tetragonal TaNbNi<sub>2</sub> (P4/mmm)
functional: PET-OMat-S (machine-learned potential)
remark: without LO-TO splitting
highest zone-center phonon frequency: 249 cm-1

orthorhombic Rh<sub>3</sub>Ag (Cmmm), on the lattice of Pd3Ag
functional: HISS
density of states within about 0.2 eV of the Fermi level: 0.837 states/eV per atom
mean Fermi velocity: 5.247 10⁵ m/s

orthorhombic Ge (Cmcm)
functional: r2SCAN+SOC
volume: 19.3 Å³/atom
experiment: Ge (Fd-3m): volume = 22.64 Å³/atom (298 K, diffraction)

hexagonal perovskite Ba<sub>5</sub>Ta<sub>4</sub>O<sub>15</sub>, +0.8% uniaxial strain along [1-100]
functional: PET-OMat-S (machine-learned potential)
remark: without LO-TO splitting
highest zone-center phonon frequency: 829 cm-1

cubic ScTiRuFe (F-43m), on the lattice of ScZrRuFe
functional: AM05+SOC
calculated band gap: 0.00 eV

orthorhombic CsRbPdH<sub>4</sub> (Pmmm)
functional: r2SCAN meta-GGA
volume: 22.7 Å³/atom

triclinic Hg<sub>2</sub>AsI<sub>2</sub> (P-1)
functional: r2SCAN+D3(BJ)-ATM+SOC
calculated smallest direct gap: 2.008 eV

orthorhombic Rb<sub>2</sub>CuAuC<sub>4</sub> (Pmmm)
functional: DFT-LDA
remark: doubtful: it relaxed to a cell whose proportions differ from the given one's by over 8%
volume: 23.4 Å³/atom

tetragonal SrZrAu<sub>2</sub> (P4/mmm), on the lattice of SrZrPt2
functional: DFT (PBEsol)
density of states within about 0.2 eV of the Fermi level: 0.898 states/eV per atom
mean Fermi velocity: 3.605 10⁵ m/s
Drude plasma energy (mean over directions): 4.535 eV
Drude plasma energy (in the basal plane): 5.232 eV
Drude plasma energy (along c): 2.635 eV
resistivity times mean free path, ρλ (mean over directions): 11.14 10⁻¹⁶ Ω m²

BaRu (P63/mmc)
functional: DFT-LDA
volume: 27.8 Å³/atom

tetragonal Sr<sub>4</sub>LaZn (P4/mmm)
functional: HSE06 hybrid DFT
volume: 44.5 Å³/atom

orthorhombic Fr<sub>3</sub>CsPt<sub>2</sub>H<sub>4</sub> (Amm2)
functional: PET-MAD-S 1.6 (machine-learned potential)
remark: doubtful: it relaxed to a cell whose proportions differ from the given one's by over 8%
volume: 28.8 Å³/atom

BeHg3S2Te2 (R3m)
functional: DFT (PBEsol)
elastic constant C44: 12.81 GPa
Poisson's ratio (Hill average): 0.360
longitudinal speed of sound in a polycrystal: 3.194 km/s
transverse speed of sound in a polycrystal: 1.492 km/s
elastic Debye temperature: 167.6 K

Ca2Sn3O8 (C2/m), +2% uniaxial strain along [010]
functional: DFT (PBEsol)
static dielectric constant: 9.9

rhombohedral Ga<sub>2</sub>Al<sub>2</sub>As<sub>3</sub>P (R3m)
functional: DFT (PBEsol)
volume: 22.1 Å³/atom

BC8 Si, at 8 GPa
functional: DFT-LDA
remark: without LO-TO splitting
highest zone-center phonon frequency: 528 cm-1
experiment: Si (diamond cubic, Fd-3m) at ambient pressure: highest zone-centre phonon = 520 cm⁻¹ (single crystal, micro-Raman)

rhombohedral Pb<sub>4</sub>SiGe<sub>3</sub> (R3m)
functional: MACE-MPA-0 (machine-learned potential)
lowest optical phonon at the zone centre (negative if imaginary): 11.42 cm⁻¹

cubic KCaCoH<sub>6</sub> (F-43m)
functional: DFT-LDA
shear modulus (Hill average): 23.31 GPa
Young's modulus (Hill average): 59.76 GPa
elastic constant C11: 82.67 GPa
elastic constant C12: 27.15 GPa
elastic constant C44: 20.74 GPa

NaHSe (I4mm)
functional: rev-vdW-DF2
remark: doubtful
hole mass (harmonic mean over directions): 1.060 m_e

L21 NbRu<sub>2</sub>Al, +0.8% uniaxial strain along [001]
functional: DFT-LDA
density of states within about 0.2 eV of the Fermi level: 0.088 states/eV per atom
energy relative to the unstrained cell: 0.969 meV/atom
uniaxial stress, positive in tension: 2.683 GPa

Zr2Ge (I4/mcm)
functional: DFT-LDA
formation energy: -0.80 eV/atom

Cs₂NaRhF₆ (Fm3̄m), under biaxial strain of +4.5% in the (001) plane
functional: DFT (PBEsol)
volume: 17.4 Å³/atom

tetragonal Zr<sub>2</sub>VZn (P4/mmm), on the lattice of Ti2VZn
functional: HSE06 hybrid DFT
calculated band gap: 0.00 eV

trigonal Ba<sub>2</sub>CaSe<sub>3</sub> (P-3m1)
functional: DFT (PBEsol)
lowest optical phonon at the zone centre (negative if imaginary): 63.43 cm⁻¹
mean electronic relative permittivity: 5.718
mean linear thermal expansion coefficient at 300 K: 14.31 10⁻⁶/K
thermal expansion coefficient across the c axis at 300 K: 14.59 10⁻⁶/K
thermal expansion coefficient along the c axis at 300 K: 13.74 10⁻⁶/K
mean Grüneisen parameter at 300 K: 1.464

cubic Na<sub>2</sub>SrOsO<sub>6</sub> (Fm-3m)
functional: HSE06 hybrid DFT
calculated smallest direct gap: 1.955 eV

orthorhombic ZrRuPtZn (Pmmm)
functional: SG4
volume: 15.3 Å³/atom

trigonal Ca<sub>2</sub>FeO<sub>3</sub> (P-3m1)
functional: PET-OMat-S (machine-learned potential)
volume: 12.8 Å³/atom

monoclinic PdCu<sub>2</sub> (C2/m)
functional: r2SCAN+D3(BJ)-ATM
density of states within about 0.2 eV of the Fermi level: 0.309 states/eV per atom

cubic InLaYAl (F-43m)
functional: PET-MAD-S 1.6 (machine-learned potential)
volume: 27.4 Å³/atom

tetragonal YFe<sub>2</sub>Si<sub>2</sub> (I4/mmm)
functional: DFT (PBEsol)
density: 5.891 g/cm³
mean distance to the nearest neighbour: 2.402 Å
lattice constant a: 3.914 Å
lattice constant c: 9.447 Å
mean distance from the Y site to its 18 nearest neighbours: 3.100 Å
experiment: a = 3.907, c = 9.927 Å (ThCr2Si2 type)

SrMgSn2Al (I-4m2)
functional: DFT (PBEsol)
density of states within about 0.2 eV of the Fermi level: 0.329 states/eV per atom
Drude plasma energy (mean over directions): 4.385 eV
Drude plasma energy (in the basal plane): 3.344 eV
Drude plasma energy (along c): 5.944 eV
resistivity times mean free path, ρλ (mean over directions): 21.34 10⁻¹⁶ Ω m²
resistivity times mean free path, ρλ (in the basal plane): 32.61 10⁻¹⁶ Ω m²

chalcopyrite AgGaS<sub>2</sub> (I-42d)
functional: r2SCAN meta-GGA
lowest optical phonon at the zone centre (negative if imaginary): 34.43 cm⁻¹